Computed values

With r²SCAN, we obtain for stannite-type Cu₂ZnGeSe₄ a volume of 21.8 Å³/atom. Experiment gives it a volume of 21.73 Å³/atom (diffraction).

Calculations on C15b Laves phase MgSnCu₄ with MS-B86bl yield a formation energy of -0.17 eV/atom.

With LDA, we obtain for YNi2SiP in I4mm (remark: doubtful: it includes the strain energy of another functional's geometry) a formation energy of -1.08 eV/atom.

With r²SCAN, we obtain for orthorhombic Cd₂ZrO₄ in Pbam, no. 55 (on the lattice of Ca2ZrO4) a mean distance to the nearest neighbour of 2.171 Å and a mean distance from the Cd site to its 6 nearest neighbours of 2.377 Å.

With HSE06, we obtain for zinc blende AlN (-0.75% uniaxial strain along [111]) a computed band gap of 4.58 eV. In experiments on unstrained AlN (zinc blende, F-43m), the band gap is 5.34 eV (indirect).

Calculations on rhombohedral Ti₂In₂N in R3̄m, no. 166 with PBEsol yield a volume of 16.1 Å³/atom.

With r²SCAN, we obtain for rhombohedral HfNb₂MoO₆ in R3, no. 146 (remark: doubtful: two programs disagree under PBEsol) a largest spin moment on one atom of 0.959 μB.

With r²SCAN, we obtain for tetragonal Bi₂O₂Se in I4/mmm, no. 139 (-1% uniaxial strain along [100]) a volume of 18.5 Å³/atom. Measurements on unstrained Bi2O2Se (I4/mmm) find a volume of 18.49 Å³/atom (diffraction).

Calculations on cubic N₂H₈AtCl in F4̄3m, no. 216 with PBEsol+SOC yield a computed smallest direct gap of 3.016 eV.

With r²SCAN, we obtain for orthorhombic In₃AlP₃As in Amm2, no. 38 (+2.4% biaxial strain in the (010) plane) (remark: doubtful) a mean electronic relative permittivity of 9.715 and a long-wavelength refractive index (mean over directions) of 3.117.

Calculations on tetragonal Be₂CuGaTe₄ in I4̄2m, no. 121 with HSE06 (remark: doubtful: it includes the strain energy of another functional's geometry) yield a formation energy of -0.44 eV/atom.

Calculations on C38-type MnAlGe (+2% uniaxial strain along [001]) with PBEsol (remark: without LO-TO splitting) yield a highest zone-center phonon of 319 cm-1.

Calculations on hexagonal Sc₃RhAl₃Si₂ in P6̄2m, no. 189 with PBEsol yield a bulk modulus of 118 GPa.

With PET-MAD-S 1.6 (machine-learned potential), we obtain for monoclinic Ba₂AgAuSb₂ in Pc, no. 7 a transverse speed of sound in a polycrystal of 1.906 km/s and an elastic Debye temperature of 199.2 K.

Calculations on orthorhombic Nb₃Cu in Cmmm, no. 65 with PBEsol yield a bulk modulus of 176 GPa.

Calculations on tetragonal AgZn₂BO₄ in I4̄2m, no. 121 with PBEsol yield an elastic Debye temperature of 411.5 K.